First-principles data

[SOGGA] BeCd5Se4Te2 [P3m1]: incompressibility = 50 GPa
[LDA] InAlGa2Cu4Pd4Zr4 [I-42m] (remark: doubtful: it includes the strain energy of another functional's geometry): formation enthalpy = -0.6 eV per atom
[r2SCAN] ScRe5 intermetallic [C2/m]: mean radius of the first coordination shell around the rhenium site = 2.866 angstrom
[PBEsol] SbB2NAs2 [Imm2]: formation enthalpy = 0.2 eV per atom
[PBEsol] Al2B4As3PSb2 [Cm], [010] axis strained by +3%, remaining dimensions unchanged: E_strain = 9.128 meV/atom, tension-positive uniaxial stress = 5.339 GPa
[SCAN] Li2GeCl4 [I4/mmm], cell parameters taken from Li2GeBr4: calculated direct gap Eg,dir = 2.097 eV
[r2SCAN] Hg2Zn3S4Te [Imm2], (001) biaxial strain, ε = +1.6%: average volume per atom = 24 Å3/atom
[PET-OMat-S (machine-learned potential)] Sr2NiPt3Si4 [P-4m2]: formation enthalpy = -0.8 eV per atom
[r2SCAN] sodium lead bromide (Na2PbBr4) [C2/m]: average volume per atom = 32 Å3/atom
[PBEsol+SOC] MnFe4Al3 [P4/mmm], +2% uniaxial strain along [001] (remark: doubtful: the run may have ended in a false, metastable or unconverged electronic or spin state): magnetic moment = 0.2 μB/atom
[r2SCAN] La2PdAs2 [P63/mmc], at 0.5 GPa: near-Fermi-level density of states (DOS, window half-width ≈ 0.2 eV) = 0.177 states/eV per atom
[LDA] germanium tetrabromide (GeBr4) [I-42m], pressurized to 3 GPa: average volume per atom = 26 Å3/atom; vs experiment: GeBr4 (P21/c) at ambient pressure: volume 34.68 Å³/atom (93 K, diffraction)
[TASK] HgZn3S3Te [P3m1]: conduction-band effective mass = 0.20 m_0
[PBEsol] zinc-blende MgSe [F-43m], -3% biaxial strain in the (001) plane: median photon energy hν for optical transitions = 5.965 eV, E_strain = 6.875 meV/atom, ⟨σ∥⟩ (tension positive) = -1.404 GPa
[HSE06] Ti3Ag3Pt2 intermetallic [R-3m]: calculated Eg = 0.0 eV
[PET-OMat-S+D3(BJ) (machine-learned potential)] C22H12N2O2S [P-1], pressurized to 2 GPa: lowest q = 0 optical phonon frequency ν_opt (minus sign if imaginary) = 44.22 cm^-1
[PBEsol] samarium titanium aluminum nitride (SmTi2AlN) [P4/mmm], pressurized to 1.5 GPa: magnetic moment = 1.2 μB/atom
[HSE06+BSE] C2H9N4O4P [Cc]: exciton binding energy (lowest direct state) = 2.760 eV, lowest dipole-allowed exciton energy = 5.030 eV, real part of the complex refractive index at 589 nm with excitonic effects = 1.701
[SCAN] rubidium tantalum bromide (Rb2TaBr6) [Fm-3m], cell parameters taken from Cs2TaBr6: calculated Eg = 0.0 eV
[HSEsol] Mg2BeSeTe2 [Imm2], (010) in-plane biaxial strain of +2.4%, no out-of-plane cell relaxation: optical absorption threshold at 10 per micron = 4.122 eV, reflectivity at 589 nm = 17.92 %, RI at 589 nm = 2.468, k (589 nm) = 0.000, RI at 193 nm = 2.090, k (193 nm) = 2.383
[PBEsol] IrBi2 [C2/m]: near-Fermi-level density of states (DOS, window half-width ≈ 0.2 eV) = 0.517 states/eV per atom, VRH shear modulus G = 16.12 GPa, Hill Young's modulus EH = 43.83 GPa, polycrystalline Poisson's ratio ν (Hill average) = 0.359, isotropic aggregate VP = 2.340 km s⁻¹, transverse sound velocity vt of the polycrystalline aggregate = 1.096 km s⁻¹
[PBEsol] V2MoPb [Ama2]: near-Fermi-level density of states (DOS, window half-width ≈ 0.2 eV) = 0.562 states/eV per atom
[PBEsol] MgTiRh4Zn2 intermetallic [P4/mmm], P4/mmm ordered phase, 33% dissimilar pairs: near-Fermi-level density of states (DOS, window half-width ≈ 0.4 eV) = 0.377 states/eV per atom, energy per atom referenced to the P4/mmm-ordered phase with 100% unlike pairs = 10.14 meV/atom
[HSE06] cadmium zinc mercury telluride (Cd2ZnHgTe4) [Pmm2]: calculated Eg = 1.1 eV